Formula	Space group	System	Theory	Remark	Result	measured
HfSTe	-	sheet, two layers, turned 180°, Te over S	PBE+D3(BJ)	-	unit-cell parameter a 3.749 Å; mean distance to the closest neighbouring atom 2.653 Å; thickness between the outermost atoms 10.09 Å; spacing d between monolayer centers in the bilayer 6.860 Å	-
HgGeSe2	-	atomically thin sheet, 180°-twisted bilayer, Se-on-Se stacking	rev-vdW-DF2	-	unit-cell parameter a 4.137 Å; mean distance to the closest neighbouring atom 2.624 Å; thickness between the outermost atoms 13.22 Å; spacing d between monolayer centers in the bilayer 8.381 Å	-
ordered InAl0.5Ga0.5O3	R3, no. 146	-	GGA-PBE	-	unit-cell parameter a 5.265 Å; c 13.80 Å; volumetric mass density 6.353 g/cm3; mean distance to the closest neighbouring atom 1.976 Å; mean nearest-neighbour (NN) distance of indium for a coordination number of 6 2.209 Å	-
InGaPAs	Pm	-	GGA-PBE	-	unit-cell parameter a 7.170 Å; unit-cell edge length b 4.138 Å; c 7.183 Å; volumetric mass density 4.797 g/cm3; mean distance to the closest neighbouring atom 2.473 Å; interaxial angle β in the conventional cell 109.3 deg	-
ordered Cd0.5Hg0.5S0.5Te0.5	P3m1, no. 156	-	LDA	-	unit-cell parameter a 4.321 Å; c 7.101 Å; volumetric mass density 6.837 g/cm3; mean distance to the closest neighbouring atom 2.575 Å; mean nearest-neighbour (NN) distance of cadmium for a coordination number of 4 2.672 Å	-
ordered Ba0.5Sr0.5ZrO3	P4/mmm, no. 123	-	GGA-PBE	-	unit-cell parameter a 4.205 Å; c 8.410 Å; volumetric mass density 5.621 g/cm3; mean distance to the closest neighbouring atom 2.267 Å; mean nearest-neighbour (NN) distance of zirconium for a coordination number of 6 2.103 Å	-
MoSSe	-	atomically thin sheet, bilayer, 180° twist, S on top of Mo	PBE+D3(BJ)	-	unit-cell parameter a 3.214 Å; mean distance to the closest neighbouring atom 2.446 Å; thickness between the outermost atoms 9.466 Å; spacing d between monolayer centers in the bilayer 6.221 Å	-
BiSbSeTe2	-	atomically thin sheet	PBE+D3(BJ)	-	unit-cell parameter a 4.221 Å; mean distance to the closest neighbouring atom 2.975 Å; thickness between the outermost atoms 7.365 Å	-
Ti2Te2P	-	atomically thin sheet	r2SCAN+D3(BJ)	-	unit-cell parameter a 3.622 Å; mean distance to the closest neighbouring atom 2.593 Å; thickness between the outermost atoms 6.280 Å	-
SnS2	-	atomically thin sheet, bilayer, parallel stacking, S over S	PBE+D3(BJ)	-	unit-cell parameter a 3.658 Å; mean distance to the closest neighbouring atom 2.582 Å; thickness between the outermost atoms 9.566 Å; spacing d between monolayer centers in the bilayer 6.595 Å	-
NiClBr	-	atomically thin sheet, parallel-stacked bilayer, Cl on top of Ni	PBE+D3(BJ)	doubtful	unit-cell parameter a 3.549 Å; mean distance to the closest neighbouring atom 2.445 Å; thickness between the outermost atoms 8.652 Å; spacing d between monolayer centers in the bilayer 5.923 Å	-
TaS2	-	atomically thin sheet, 180°-twisted bilayer, S-on-S stacking	r2SCAN+D3(BJ)	-	unit-cell parameter a 3.369 Å; mean distance to the closest neighbouring atom 2.466 Å; thickness between the outermost atoms 9.523 Å; spacing d between monolayer centers in the bilayer 6.489 Å	-
C15 ZrV2	Fd-3m, no. 227	-	r²SCAN	-	unit-cell parameter a 7.336 Å; volumetric mass density 6.498 g/cm3; mean distance to the closest neighbouring atom 2.743 Å; mean nearest-neighbour (NN) distance of zirconium for a coordination number of 16 3.075 Å	a = 7.419 Å (diffraction), density = 6.4 g/cm³
Sb2Se2Te	-	atomically thin sheet, bilayer, 180° twist, Se on top of Sb	PBE+D3(BJ)	-	unit-cell parameter a 4.086 Å; mean distance to the closest neighbouring atom 2.906 Å; thickness between the outermost atoms 16.71 Å; spacing d between monolayer centers in the bilayer 9.737 Å	-
ordered Sc0.5Al0.5N	C2/m, no. 12	-	GGA-PBEsol	-	unit-cell parameter a 10.03 Å; unit-cell edge length b 3.024 Å; c 5.265 Å; volumetric mass density 4.212 g/cm3; mean distance to the closest neighbouring atom 2.094 Å; interaxial angle β in the conventional cell 99.47 deg	-
α-BiFeO3	-	-	GGA-PBE	not the ground state	unit-cell parameter a 5.583 Å; c 13.93 Å; volumetric mass density 8.287 g/cm3; mean distance to the closest neighbouring atom 2.064 Å; mean nearest-neighbour (NN) distance of iron for a coordination number of 6 2.031 Å	a = 5.581, c = 13.876 Å (rhombohedral perovskite, powder, calcined at 800 C, multiphase sample, XRD Rietveld), density = 8.33 g/cm³ (rhombohedral R3c, powder, X-ray density, XRD Rietveld)